* L12 scandium trialuminide, at 2.5 GPa: GGA-PBEsol (remark: without LO-TO splitting) highest zone-center phonon 352 cm⁻¹
* cubic cesium hexachloroplumbate(IV) [#225]: GGA-PBEsol (remark: without LO-TO splitting) highest zone-center phonon 263 cm⁻¹
* tetragonal Zr2HfCN2 [#139]: r²SCAN (remark: without LO-TO splitting) highest zone-center phonon 558 cm⁻¹
* cubic CuAl [#198]: GGA-PBEsol (remark: without LO-TO splitting) highest zone-center phonon 339 cm⁻¹
* B2 LaCd: GGA-PBEsol (remark: without LO-TO splitting) highest zone-center phonon 104 cm⁻¹
* B2 CaTl: PET-OMAD-S (machine-learned potential) (remark: without LO-TO splitting) highest zone-center phonon 132 cm⁻¹
* alpha-lithium gallate: GGA-PBEsol (remark: without LO-TO splitting) highest zone-center phonon 565 cm⁻¹
* rock-salt zirconium carbide [#225], at 6 GPa: MACE-MPA-0 (machine-learned potential) (remark: without LO-TO splitting) highest zone-center phonon 378 cm⁻¹; vs expt.: ZrC (Fm-3m) at ambient pressure: zone-centre TO phonon = 13 THz (zone-centre optical mode, TO and LO not distinguished)
* lithium fluoride, at 4.5 GPa: GGA-PBEsol (remark: without LO-TO splitting) highest zone-center phonon 355 cm⁻¹; vs expt.: LiF (Fm-3m) at ambient pressure: highest zone-centre phonon = 305.2 cm⁻¹
* cubic TaWTi2 [#225]: GGA-PBEsol (remark: without LO-TO splitting) highest zone-center phonon 221 cm⁻¹
* B2 ZrRu [#221], +1.5% biaxial strain in the (001) plane: GGA-PBEsol (remark: without LO-TO splitting) highest zone-center phonon 182 cm⁻¹
* WIr2Ag [P4/mmm]: PET-MAD-S 1.6 (machine-learned potential) (remark: without LO-TO splitting) highest zone-center phonon 191 cm⁻¹
* tetragonal Ga2Ge [#140]: GGA-PBEsol (remark: without LO-TO splitting) highest zone-center phonon 185 cm⁻¹
* TiTaCN [P4/mmm]: DFT-LDA (remark: without LO-TO splitting) highest zone-center phonon 642 cm⁻¹
* beta-tin [#141], at 4.5 GPa: r²SCAN (remark: without LO-TO splitting) highest zone-center phonon 147 cm⁻¹; vs expt.: Sn (beta-Sn, body-centred tetragonal, I41/amd) at ambient pressure: highest zone-centre phonon = 125.1 cm⁻¹ (300 K, Raman scattering)
* gamma-titanium aluminide, at 8 GPa: GGA-PBE (remark: without LO-TO splitting) highest zone-center phonon 337 cm⁻¹
* matlockite-type CaFCl: GGA-PBEsol (remark: without LO-TO splitting) highest zone-center phonon 340 cm⁻¹
* pyrite-type platinum diphosphide: PET-OMAD-S (machine-learned potential) (remark: without LO-TO splitting) highest zone-center phonon 489 cm⁻¹
* tetragonal SrAl4 [#139]: r²SCAN (remark: without LO-TO splitting) highest zone-center phonon 370 cm⁻¹
* beta-brass (CuZn): r²SCAN (remark: without LO-TO splitting) highest zone-center phonon 208 cm⁻¹
* tetragonal InAlSb2 [#115]: GGA-PBEsol (remark: without LO-TO splitting) highest zone-center phonon 308 cm⁻¹
* tetragonal TiAlN2 [#115]: PET-OMAD-S (machine-learned potential) (remark: without LO-TO splitting) highest zone-center phonon 652 cm⁻¹
* hexagonal Ta2MoN3 [#174]: r²SCAN (remark: without LO-TO splitting) highest zone-center phonon 673 cm⁻¹
* rhombohedral KYS2 [#166]: GGA-PBEsol (remark: without LO-TO splitting) highest zone-center phonon 270 cm⁻¹